PdPtTe2 (C2/m, No. 12) / HSE06 / density of electronic states g(E) within roughly 0.4 eV on either side of the Fermi level 0.395 states/eV per atom / energy of mixing ΔE_mix (reference states: PdTe and PtTe, both in space group P63/mmc) -30.32 meV per atom
W2CuAl5 (P4/mmm) / PBEsol (remark: doubtful) / ab-plane electron-phonon resistivity at room temperature 33.94 μΩ-cm / phonon-limited resistivity along the c axis at room temperature 16.21 μΩ-cm / e-ph coupling constant 0.126 / conduction-electron mean free path at room temperature 27.05 nm
La2Br4ICl (Amm2, No. 38) / r2SCAN / cell volume per atom 33.7 A^3/atom
BaSrLa2Au4Sn4 (C2/m, No. 12) / SevenNet-l3i5 (machine-learned potential) / cell volume per atom 28.9 A^3/atom
Pt4Pd3In (I4/mmm, No. 139) / r2SCAN / calculated density 16.19 g/cm^3 / ⟨dNN⟩ 2.778 Å / cell length a 3.939 Å / unit-cell parameter c 16.06 Å / mean distance d_avg of the 12 nearest atoms from the In site 2.817 Å
SnZrI6 (R-3, No. 148) / r2SCAN (remark: without LO-TO splitting) / highest optical phonon frequency at Γ 159 1/cm
Pt7Pd (Fm-3m, No. 225) / r2SCAN (remark: without LO-TO splitting) / highest optical phonon frequency at Γ 209 1/cm
CuSiO3 (Pmma), +3% uniaxial strain along [010], other dimensions held / rMS-RPBEl (remark: not the ground state) / net magnetic moment μ 0.20 Bohr magnetons per atom
MgZnSiO4 (Cmc21, No. 36) / OFR2 / cell volume per atom 8.9 A^3/atom
CoCuAg8 (Cmmm) / PBEsol (remark: not the ground state) / net magnetic moment μ 0.13 Bohr magnetons per atom
LiCuH (P4/mmm, No. 123) / r2SCAN / calculated density 4.250 g/cm^3 / ⟨dNN⟩ 1.914 Å / cell length a 2.599 Å / mean distance d_avg of the 4 nearest atoms from the Cu site 1.838 Å
MnP-type NiGe, -3% (001) biaxial strain / r2SCAN / cell length a 5.127 Å / unit cell dimension b 3.360 Å / unit-cell parameter c 6.028 Å / calculated density 8.401 g/cm^3 / ⟨dNN⟩ 2.314 Å / minimum first-shell coordination distance d_min of Ni 2.314 Å [observed: NiGe (Pnma): a = 5.4, b = 3.45, c = 5.85 Å (powder, X-ray diffraction, on the paper's own axes)]